Computed values

Crystal	Symmetry	Case	Method	Remark	Result	experimental value
tetragonal CO2	P42/mnm	at 2 GPa	LDA	-	V/N 10.6 Å³ per atom	CO2 (Pa-3) at ambient pressure: volume 14.82 Å³/atom (150 K, diffraction)
cubic BaSrAgBi	F-43m	-	PET-OMAD-S (machine-learned potential)	without LO-TO splitting	highest Γ-point phonon frequency 97 1/cm	-
hexagonal CaHgPH	P63mc	-	r²SCAN	-	hole effective mass mh* harmonically averaged over directions 0.422 m_0	-
monoclinic In2Ga3AlAs6	C2	C2 order with 36% unlike pairs	r²SCAN	-	ΔEf -0.44 eV per atom	-